First-principles data

Calculations on a neutral In-on-Ga antisite (site 1 of 2) in InGa2AlP4 in I-4 (40-atom cell) with r²SCAN yield a calculated largest energy gap near the Fermi level of 1.927 eV and a calculated energy of the lowest unoccupied state relative to the highest occupied state of 1.927 eV.
Calculations on WMoSSe$_3$ in R3m with GFN1-xTB (tight binding) (remark: doubtful: it relaxed to a cell whose proportions differ from the given one's by over 8%) yield a calculated largest energy gap near the Fermi level of 0.802 eV and a calculated energy of the lowest unoccupied state relative to the highest occupied state of 0.802 eV.
Calculations on Pt substituting for Te (site 3 of 5) in Ga7Te10 in R32 (1 in 20) with LDA yield a calculated largest energy gap near the Fermi level of 0.643 eV and a calculated energy of the lowest unoccupied state relative to the highest occupied state of 0.643 eV.
Calculations on thortveitite-type indium disilicate with HSE yield a calculated largest energy gap near the Fermi level of 4.739 eV and a calculated energy of the lowest unoccupied state relative to the highest occupied state of 4.739 eV.
With B3PW91, we obtain for Au substituting for Ti in Ruddlesden–Popper Sr3Ti2O7 in I4/mmm (1 in 8) a calculated largest energy gap near the Fermi level of 0.812 eV and a calculated energy of the lowest unoccupied state relative to the highest occupied state of 0.000 eV. Experimentally, undoped Sr3Ti2O7 (I4/mmm) has a band gap of 3.14 eV (powder, UV-visible diffuse reflectance).
With GGA-PBEsol, we obtain for Al$_\text{Zn}$ in Cs$_4$CdZnPb$_2$ in C2/m (1 of 4 replaced) a calculated largest energy gap near the Fermi level of 0.233 eV and a calculated energy of the lowest unoccupied state relative to the highest occupied state of 0.000 eV.
With HSE06+D3(BJ), we obtain for Ta$_\text{Se}$ (site 2 of 2) in gamma-indium monoselenide (1 of 14 replaced) a calculated largest energy gap near the Fermi level of 0.670 eV, a calculated energy of the lowest unoccupied state relative to the highest occupied state of 0.314 eV, a total spin moment m$_s$ of the cell of 1 μ_B and a maximum atom-resolved spin moment of 0.633 μ_B. When undoped InSe (γ, R3m) is measured, the band gap is 1.25 eV (single crystal, 298 K, PL peak energy, exfoliated multilayer flake about 20 nm thick, photoluminescence).
Calculations on lutetium tantalate in P2/c with CAM-B3LYP (remark: doubtful: the result may owe much to the strain of another method's geometry) yield a calculated largest energy gap near the Fermi level of 9.206 eV and a calculated energy of the lowest unoccupied state relative to the highest occupied state of 9.206 eV.
With DD-PBE0, we obtain for As$_\text{N}$ (site 2 of 2) in calcium silicon nitride in Pna2$_1$ (1 of 16 replaced) a calculated largest energy gap near the Fermi level of 4.401 eV and a calculated energy of the lowest unoccupied state relative to the highest occupied state of 4.401 eV. In experiments on undoped CaSiN2 (orthorhombic, Pbca), the optical gap is 4.16 eV (powder, diffuse reflection spectrum).
Calculations on InAl$_3$PAs$_3$ in P3m1 with AM05 yield a calculated largest energy gap near the Fermi level of 1.060 eV and a calculated energy of the lowest unoccupied state relative to the highest occupied state of 1.060 eV.
Calculations on BeZnSn2As4 in I-4 with B1WC yield a calculated largest energy gap near the Fermi level of 1.153 eV and a calculated energy of the lowest unoccupied state relative to the highest occupied state of 1.153 eV.
Calculations on the point defect Ge_Sb (site 4 of 6) in a sheet of Sb2SSeTe (1 in 18) with r²SCAN (remark: doubtful: the cells may differ in a second way, such as a distortion that only some of them made, so their differences needn't come from the stated change) yield a calculated largest energy gap near the Fermi level of 0.851 eV.
Calculations on neutral Cu$_\text{i}$ in CsRhSe$_2$ in R3m (cell size N$_{atoms}$ = 28) with HSE yield a calculated largest energy gap near the Fermi level of 1.283 eV, a calculated energy of the lowest unoccupied state relative to the highest occupied state of 0.303 eV, a total spin moment m$_s$ of the cell of 1 μ_B and a maximum atom-resolved spin moment of 0.173 μ_B.
Calculations on a sheet of HfZrTi2Se8 with HSE yield a calculated largest energy gap near the Fermi level of 0.654 eV and a calculated energy of the lowest unoccupied state relative to the highest occupied state of 0.654 eV.
With HSE, we obtain for Cl$_\text{S}$ (next to 4 Bi) in SrBi$_2$S$_4$ in Cmcm (1 of 16 replaced) (remark: doubtful: the cell's symmetry or starting geometry may have kept it from a lower structure) a calculated largest energy gap near the Fermi level of 1.233 eV and a calculated energy of the lowest unoccupied state relative to the highest occupied state of 0.000 eV.
Calculations on CrGaB$_2$O$_6$ in R$\bar{3}$ with mBEEF yield a calculated largest energy gap near the Fermi level of 3.132 eV and a calculated energy of the lowest unoccupied state relative to the highest occupied state of 3.132 eV.